CsLuZr₂O₆ (Amm2), at 1.5 GPa
functional: revTPSS
harmonic mean of the directional hole effective masses: 1.661 m_0

ordered Ge₀.₅Sn₀.₂₅Si₀.₂₅O₂ (Immm), under biaxial strain of -2.4% in the (010) plane, other dimensions fixed
functional: PBEsol+D3
calculated E_gap: 2.3 eV

PbCdSe₂ (I4/mcm), keeping the PbCdTe₂ lattice
functional: r²SCAN
calculated minimum direct energy gap: 0.495 eV

ZrWSe₄ (P2/m)
functional: rev-vdW-DF2
mean atomic volume: 22 Å³/atom

LiCaN (Pnma), (001) biaxial strain, ε = -1%
functional: LDA
calculated E_gap: 1.6 eV

FeZn13 (C2/m), +0.5% biaxial strain in the (001) plane
functional: r²SCAN
mean atomic volume: 14 Å³/atom
observed: unstrained FeZn13 (C2/m): volume 14.66 Å³/atom (293 K, diffraction)

PbCd₂S₃ (Imm2)
functional: RPBE
mean atomic volume: 30 Å³/atom

Al₂O₃ (R-3), sheared by +4.5% between the [1-100] and [0001] axes
functional: PBEsol
energy relative to the unstrained structure: 5.460 meV per atom
shear component of the stress tensor: 4.249 GPa

Cd₃SeTe₂ (P3m1), at 1.5 GPa
functional: bond-order (force field)
remark: without LO-TO splitting
highest optical phonon frequency at Γ: 217 cm-1

3C-SiC (F-43m), +2% biaxial strain in the (001) plane
functional: PBE
calculated E_gap: 1.1 eV
observed: unstrained SiC (3C, F-43m): band gap 2.2 eV (bulk)

ordered Na₁.₅Li₀.₅ZnS₂ (Imm2), at 5 GPa
functional: CHGNet 0.3.0+D3(BJ) (machine-learned potential)
mean atomic volume: 17 Å³/atom

Zr₈O₁₃ (R-3)
functional: MACE-MPA-0 (machine-learned potential)
min. optical phonon freq. at Γ (imag. as negative): 76.99 cm-1

FePtNi₆ (Pmm2)
functional: EAM (force field)
bulk modulus: 179 GPa

TaNbO₅ (Pmn2₁), (001) biaxial strain, ε = +2.4%
functional: optB88-vdW
calculated minimum direct energy gap: 2.817 eV

SnSi9 (R3m)
functional: PET-OMat-S (machine-learned potential)
min. optical phonon freq. at Γ (imag. as negative): 55.33 cm-1

Pb₂BiNbO₆ (P4/mmm), keeping the Ba₂BiNbO₆ lattice
functional: RPBE
density of states N(E) averaged over approximately EF ± 0.2 eV: 0.143 states/eV per atom

Ta₃Ge₅ (Pmmm)
functional: PET-OMat-S (machine-learned potential)
remark: without LO-TO splitting
highest optical phonon frequency at Γ: 260 cm-1

BeCdZnS₃ (P3m1)
functional: GW (G0W0 from PBE)
calculated E_gap: 2.8 eV

PbSe, free-standing 2D crystal
functional: HSE06
CBM depth below vacuum: 3.0 eV

Sc4Ir7Co (C2/m)
functional: MACE-MPA-0 (machine-learned potential)
mean atomic volume: 16 Å³/atom

ordered In₀.₅Ga₀.₅Bi (P-4m2), keeping the InGaSb₂ lattice
functional: PBEsol
mean nearest-neighbour distance: 2.707 Å
mean bond length between the Bi site and its 4 nearest neighbours: 2.739 Å

RuWO5 (I4mm)
functional: LDA
remark: doubtful: it includes the strain energy of another functional's geometry
ΔHf: -1.7 eV atom⁻¹

SnPbZrNbO6 (Imm2), +3% uniaxial strain along [100]
functional: optB88-vdW
density of states N(E) averaged over approximately EF ± 0.2 eV: 0.256 states/eV per atom

L12 Ni₃Al
functional: MEAM (force field)
mean atomic volume: 11 Å³/atom